| formula | space group | case | functional | remark | E$_{vac}$ − E$_F$ [eV] | observed |
|---|---|---|---|---|---|---|
| B2 AuZn(110) slab | - | 13.5 Å thin film | DFT (PBE) | - | 4.9 | - |
| ZrTiSi$_2$(010) slab | Pmc2$_1$, no. 26 | 10.3 Å thin film | DFT (PBEsol) | - | 3.8 | - |
| Sn2GeSSe5 | - | In substituting for Sn (next to 2 S and 4 Se) in a sheet, 16.7% In | DFT (PBEsol) | doubtful | 5.9 | - |
| In$_2$GaAsSb$_2$(010) slab | Imm2, no. 44 | 13.5 Å thin film | DFT (PBE) | - | 4.5 | - |
| TaS2 | R-3m | sheet, 3 layers | DFT-LDA | - | 5.4 | TaS2 (P63/mmc): work function = 5.6 eV |
| cadmium bromide | - | neutral Br monovacancy in a sheet, 36-atom supercell | DFT (PBEsol) | doubtful: a missing or small moment may come from starting with too little spin, or none | 4.5 | - |
| titanium monoselenide(100) slab | Pnma, no. 62 | 9.6 Å thin film | DFT (PBEsol) | - | 4.7 | - |
| RuNiAl$_2$(110) slab | P4/mmm, no. 123 | 8.4 Å thin film | DFT (PBEsol) | - | 4.9 | - |
| NaCl-type hafnium carbide(110) slab | - | 4.9 Å thin film | DFT (PBE) | - | 3.5 | HfC (Fm-3m): work function = 3.4 eV |
| Pd$_2$GeSi(100) slab | Pmn2$_1$, no. 31 | 5.2 Å thin film | DFT (PBE) | - | 4.4 | - |
| tantalum carbide | - | film, in (001) orientation,, approximately 9 Å thick, with Nb on the outermost Ta sites | DFT-LDA | - | 3.9 | - |
| Cd$_2$NF(11-20) slab | R-3m, no. 166 | 5.2 Å thin film | DFT-LDA | - | 4.7 | - |
| Au3In | Pmmn | (001) surface, 10.3 Å film | DFT (PBEsol) | - | 4.7 | - |
| GeTe | P63/mmc | (10-10) surface, 11.0 Å film | PW91 | - | 4.4 | GeTe (R3m): work function = 4.8 eV (2e+20 carriers per cm³, p-type, from Al-Al2O3-GeTe junction, tunnelling) |
| WVS4 | #12 | free-standing 2D crystal, 4 layers thick | PBE+D3(BJ) | - | 5.9 | - |
| WGeSi | - | (001) film, about 12 Å thick ({110} on the underlying tetragonal axes), with Pt for the outermost Ge | DFT (PBE) | - | 5.0 | - |
| PtPdZn$_2$(001) slab | Cmcm, no. 63 | 6.1 Å thin film | DFT (PBEsol) | - | 4.7 | - |
| MoNi | - | film, in (001) orientation,, ~11 Å slab cut parallel to {001} of the tetragonal parent structure, with Mn occupying the outermost Mo sites | DFT (PBE) | - | 3.9 | - |
| MgPdO$_2$(10-10) slab | R-3m, no. 166 | 4.4 Å thin film | r2SCAN meta-GGA | - | 5.0 | - |
| NiSnSb$_2$(11-20) slab | R3m, no. 160 | 6.3 Å thin film | DFT (PBE) | - | 4.4 | - |
| Ce2O3 | - | (0001) film, about 12 Å thick, with Se for the outermost O | DFT (PBEsol) | - | 5.4 | - |
| RuVO4 | Cmmm | (100) surface, 13.0 Å film | AM05 | - | 5.2 | - |
| PdNiSi$_2$(010) slab | Pmn2$_1$, no. 31 | 16.1 Å thin film | r2SCAN meta-GGA | - | 4.9 | - |
| copper aluminum diselenide | Amm2, no. 38 | ultrathin sheet, layer count 3 | LDA+SOC | doubtful | 4.7 | - |